Calculated properties

PW91 run on bcc Sb finished: DOS within ~0.2 eV of EF = 0.606 states/eV per atom, average Fermi velocity = 14.46 10⁵ m/s
DFT (PBEsol) run on VAlO3 (R32, rhombohedral) finished: average volume per atom = 9.2 Å³ per atom
DFT (PBEsol) run on Mg3F2Br4 (I4/mmm, tetragonal), under biaxial strain of +1.2% in the (001) plane finished: calculated band gap Eg = 3.24 eV
DFT (r2SCAN) run on CsScV2O7 (Pmc2_1, orthorhombic) finished: max. atomic spin moment ms = 0.000 Bohr magnetons
DFT (PBEsol) run on Ba4HfSnPb2O12 (Cmmm, orthorhombic), using the Ba4HfSnTi2O12 cell parameters finished: mean nearest-neighbour (NN) spacing = 2.184 Å, ⟨dNN⟩ (Pb site, 6-fold coordination) = 2.055 Å
DFT (r2SCAN) run on Pb3HfTi2O9 (Cm, monoclinic) finished: speed of sound (shear waves, polycrystal) = 2.248 km/s, θD from elastic constants = 316.0 K
DFT (LDA) run on GaAlSb2 (Ima2) finished: calculated band gap Eg = 0.38 eV
DFT (PBE) run on Pb7S6Se (C2/m), +1% uniaxial strain along [001] (remark: doubtful) finished: electron effective mass m* = 0.15 m₀
DFT (PBEsol) run on MoSi4C5 (P3m1, trigonal), +0.8% strain applied along the [11-20] axis finished: DOS within ~0.2 eV of EF = 0.161 states/eV per atom, energy difference ΔE with respect to the unstrained lattice = 0.656 meV atom⁻¹, uniaxial stress (tension positive) = 2.941 GPa
HSE06@PBE run on MgCd2Te3 (P3m1, trigonal), under biaxial strain of +2% in the (0001) plane finished: calculated band gap Eg = 1.69 eV
rev-vdW-DF2 run on MnPSe3 (C2/m) finished: average volume per atom = 23.2 Å³ per atom
PBE+rVV10L run on Cd4SSe2Te (Pm, monoclinic) (remark: doubtful: it includes the strain energy of another functional's geometry) finished: ΔEf = -0.52 eV atom⁻¹
DFT (PBE) run on LuNi3Al2 (P6/mmm, hexagonal) finished: ΔEf = -0.60 eV atom⁻¹
DFT (LDA) run on InAlPBi (R3m), -3% biaxial strain in the (0001) plane finished: energy difference ΔE with respect to the unstrained lattice = 20.29 meV atom⁻¹, avg. in-plane stress (+ = tension) = -4.089 GPa
PBE0@PBE run on wurtzite GaP (P6_3mc, hexagonal) finished: calculated minimum direct band gap = 2.699 eV [lab value: GaP (P63mc): band gap = 2.19 eV (nanostructure, film, 10 K, photoluminescence excitation)]
LAK run on TiBrCl (P4/nmm, tetragonal) finished: magnetic moment per atom = 0.67 μB per atom
DFT (PBE) run on HfRuSi4 (Amm2), at 4 GPa (remark: doubtful) finished: DOS within ~0.2 eV of EF = 0.135 states/eV per atom
DFT (LDA) run on PdNi3Si8 (Cmmm, orthorhombic) finished: DOS within ~0.4 eV of EF = 0.298 states/eV per atom
DFT (PBE) run on B11 TiAu (P4/nmm, tetragonal) finished: DOS within ~0.2 eV of EF = 0.537 states/eV per atom
SCAN run on ordered CdS0.5Se0.5 (I2_12_12_1, orthorhombic) finished: calculated band gap Eg = 1.14 eV
PET-MAD-S 1.6 (machine-learned potential) run on SrCd2As2 (P-3m1, trigonal), under biaxial strain of +2.4% in the (0001) plane finished: average volume per atom = 26.6 Å³ per atom
PET-MAD-S 1.6 (machine-learned potential) run on Al5P2As2Sb (Imm2, orthorhombic) finished: K0 = 68 GPa
DFT (PBE) run on Cs2LiGaCl6 (Fm-3m) finished: Poisson's ratio νH in the Hill approximation = 0.341, longitudinal sound velocity vl (polycrystalline) = 2.986 km/s, speed of sound (shear waves, polycrystal) = 1.467 km/s, θD from elastic constants = 162.2 K
r²SCAN+rVV10 run on MgSnO3 (R32) finished: electron effective mass m* = 0.29 m₀
DFT (PBEsol) run on ordered Ge1.5Si1.5N4 (C2, monoclinic) finished: average volume per atom = 10.4 Å³ per atom
HSE06@PBE run on NaZnCO3F (P-6m2, hexagonal), under 2 GPa pressure finished: calculated band gap Eg = 4.01 eV
DFT (PBE) run on MnRhSb6 (C2/m) finished: DOS within ~0.4 eV of EF = 0.440 states/eV per atom, degree of spin polarisation around EF = -77.50 %, max. atomic spin moment ms = 2.121 Bohr magnetons
r²SCAN+D3(BJ)-ATM run on BiNbC2 (P6_3mc, hexagonal) finished: electron effective mass m* = 0.41 m₀
PET-MAD-S 1.6 (machine-learned potential) run on W7Mo (Pm-3) finished: average volume per atom = 16.1 Å³ per atom
DFT (r2SCAN) run on CsHgSe (Cmcm, orthorhombic), using the CsAuSe cell parameters finished: DOS within ~0.2 eV of EF = 1.011 states/eV per atom
DFT (PBEsol) run on ZrNb2MoN4 (P2/m) finished: DOS within ~0.2 eV of EF = 0.288 states/eV per atom
rSCAN run on GeSi2O6 (C2, monoclinic), +2.4% strain applied along the [100] axis finished: calculated band gap Eg = 5.30 eV